First-principles data

Compound	Space group	experiment	Method	Volume [Å^3/atom]
CrVP₂Se₈	C2, no. 5	-	rVV10	24
zinc-blende ZnSe	-	volume = 22.76 Å³/atom (diffraction)	PET-MAD-S 1.6 (machine-learned potential)	23
Sn3Si	P-4m2	-	SevenNet-l3i5 (machine-learned potential)	32
SnHgPt	F4̄3m, no. 216	-	PET-OMat-S (machine-learned potential)	23
GaInAsSb	R3m, no. 160	-	DFT (LDA)	28
Zn₃MgS₂Se₂	P3m1, no. 156	-	DFT-PBE	23
AlGaP₂	R3m, no. 160	-	DFT-PBE	21
Zn2SiGeAs4	I-4	-	PET-OMAD-S+D3(BJ) (machine-learned potential)	21